CuK2Rb3P2 (R-3m) by PBEsol => volume per atom 30.0 A^3/atom
Al2CuSe3I (Cm) by PET-OMat-S+D3(BJ) (machine-learned potential) => volume per atom 24.6 A^3/atom
TcKRb2O4 (I-4) by r2SCAN => volume per atom 20.1 A^3/atom
Hf3N4 (R-3m) by r2SCAN => volume per atom 12.0 A^3/atom [measured: Hf3N4 (I-43d): volume 10.75 Å³/atom (diffraction)]
Y2SrF8 (C2/m) by PET-MAD-S 1.6 (machine-learned potential) => volume per atom 13.2 A^3/atom
Zn4Cd6Sr (P-6m2) by MS-B86bl => volume per atom 21.0 A^3/atom
Cu4La2GeSb3 (P-4m2) by HSE06 => volume per atom 21.1 A^3/atom
Pb3CdSSeTe2 (Fmmm) by r2SCAN => volume per atom 31.4 A^3/atom
NiGe (P4/nmm) by PBEsol => volume per atom 12.8 A^3/atom [measured: NiGe (Pnma): volume 13.40 Å³/atom (diffraction)]
B4TeSe3S4 (P1) by rVV10 => volume per atom 23.5 A^3/atom
orthorhombic PtSi (Pnma) by MACE-MPA-0 (machine-learned potential) => volume per atom 15.2 A^3/atom [measured: volume 14.79 Å³/atom (diffraction)]
Ga2AgLiS4 (I-4) by optB88-vdW => volume per atom 21.1 A^3/atom
Pt2SnSe6 (P-31m) by HSE06+D3 => volume per atom 24.1 A^3/atom
ThOI2 (R3m) by r2SCAN+D3(BJ) => volume per atom 28.9 A^3/atom
CdMgLi2As2 (P-4m2) by PBEsol => volume per atom 19.8 A^3/atom
Au2RbK5Br4 (C2) by MACE-MPA-0 (machine-learned potential) => volume per atom 38.5 A^3/atom
HfZr3Pd4Ge4 (Pm) by r2SCAN+D3(BJ)+SOC => volume per atom 16.8 A^3/atom
LiO (P-6m2) by WC => volume per atom 8.4 A^3/atom [measured: LiO (P63/mmc): volume 8.37 Å³/atom (diffraction)]
B4PAs2Sb (R3m) by PET-MAD-S 1.6 (machine-learned potential) => volume per atom 14.3 A^3/atom
Pd2CoSb8 (P-1) by PBEsol => volume per atom 22.9 A^3/atom
Ni3Sn-type AlLa3 (P6_3/mmc) by r2SCAN+SOC => volume per atom 31.0 A^3/atom
Zn3BeS4 (P-43m) by OFR2 => volume per atom 18.0 A^3/atom
AuAg2Na3C6 (C2/m) by r2SCAN+rVV10 => volume per atom 17.7 A^3/atom
LiNbO3-type ZnSnO3 (R3c) by HSE06 => volume per atom 11.3 A^3/atom
MoSmO4 (I4_1/amd) by PBEsol => volume per atom 15.5 A^3/atom
Os7Ru2As6 (R3) by SevenNet-0 (machine-learned potential) => volume per atom 16.2 A^3/atom
WRu4Al3 (I4/mmm) by r2SCAN => volume per atom 13.7 A^3/atom
Al3Ni2Ta (P4/mmm) by HSEsol => volume per atom 13.0 A^3/atom
BiNbO4 (Cmc21) by PBEsol => volume per atom 13.7 A^3/atom [measured: BiNbO4 (P-1): volume 13.55 Å³/atom (diffraction)]
AlSe (P63mc) by BLYP+D3(BJ) => volume per atom 24.6 A^3/atom
ScVAs2O8 (C2/m) by r2SCAN => volume per atom 12.2 A^3/atom
GaAl3SbPAs2 (Amm2) by r2SCAN => volume per atom 23.7 A^3/atom